Computed values

| Compound | Space group | System | Functional | Remark | Result | observed |
|---|---|---|---|---|---|---|
| Ti₃Ru₂Ir | I4/mmm | I4/mmm ordered phase, 67% dissimilar pairs | DFT (PBEsol) | - | volume 14 Å3/atom | - |
| CsO₂Cl | Cmcm | (100)-plane biaxial strain: +3%, cell clamped out of plane | DFT (r2SCAN) | - | average electron effective mass 0.84 m0 | - |
| CoNi₈ | I4/mmm | - | OFR2 | - | total magnetic moment per atom 0.8 μ_B/atom | - |
| CaTiH₄ | R-3m | - | hybrid DFT (HSE06) | - | theoretical bandgap 0.0 eV | - |
| platinous sulfide | P4₂/mmc | -0.75% (001) biaxial strain | DFT-LDA | without LO-TO splitting | highest phonon wavenumber at q = 0 (without LO–TO splitting) 495 cm⁻¹ | - |
| C4H9NO4Se | Pc | at 4.5 GPa | rVV10 | - | average electron effective mass 1.86 m0 | - |
| C₂₆H₂₆Br₂N₂S₃ | P-1 | - | DFT-LDA | doubtful | hole effective mass (harmonic mean over directions) 8.422 m0 | - |
| UMn2Ge2 | I4/mmm | - | DFT (r2SCAN) | - | total magnetic moment per atom 2.0 μ_B/atom | saturation moment per atom = 1.23 μB (single crystal, pulsed-field magnetisation along the easy c axis) |